HSE predicts that Ba5Cr3O13 (space group P21) has a calculated direct band gap of 1.70 eV.
Measurements on As2Se3 (P21/c) find an optical gap of 2.0 eV (monoclinic, single crystal, 10 K, direct-transition fit to absorption edge). Measurements on As2Se3 (phase not stated) find a smallest direct gap of 2.2 eV (single crystal, optical absorption and photoconduction). GW (G0W0@r2SCAN) predicts that monoclinic arsenic(III) selenide (space group P21/c) has a calculated direct band gap of 2.43 eV, a quasi-particle pole strength at the valence band top of 0.75, a quasiparticle renormalization factor Z at the CBM of 0.78, a calculated band gap in the presence of spin-orbit coupling of 2.19 eV and a calculated min. direct gap (incl. SOC) of 2.40 eV.
r²SCAN gives CsSbO3 (space group R-3) a calculated direct band gap of 3.61 eV and a calculated band gap in the presence of spin-orbit coupling of 3.41 eV.
GW (G0W0@r2SCAN) gives Sr2MgAs2 (space group Cmc21) a calculated direct band gap of 2.26 eV, a quasi-particle pole strength at the valence band top of 0.76, a quasiparticle renormalization factor Z at the CBM of 0.79, a calculated band gap in the presence of spin-orbit coupling of 2.20 eV and a calculated min. direct gap (incl. SOC) of 2.20 eV.
In experiments on CuAlCl4 (P-42c), the optical gap is 4.39 eV (powder, diffuse reflectance). HSE predicts that β-cuprous aluminum chloride has a calculated direct band gap of 4.61 eV and a calculated band gap in the presence of spin-orbit coupling of 4.58 eV.
Experiment gives C2H5O2N (P31) an optical gap of 4.86 eV (UV-vis transmission). HSE gives gamma-glycine (C2H5O2N) (space group P31) a calculated direct band gap of 6.93 eV and a calculated band gap in the presence of spin-orbit coupling of 6.88 eV.
HSE gives delafossite copper indium oxide a calculated direct band gap of 2.64 eV and a calculated band gap in the presence of spin-orbit coupling of 1.68 eV.
HSE gives Cs2KCrH6 (space group Fm-3m) a calculated direct band gap of 4.82 eV.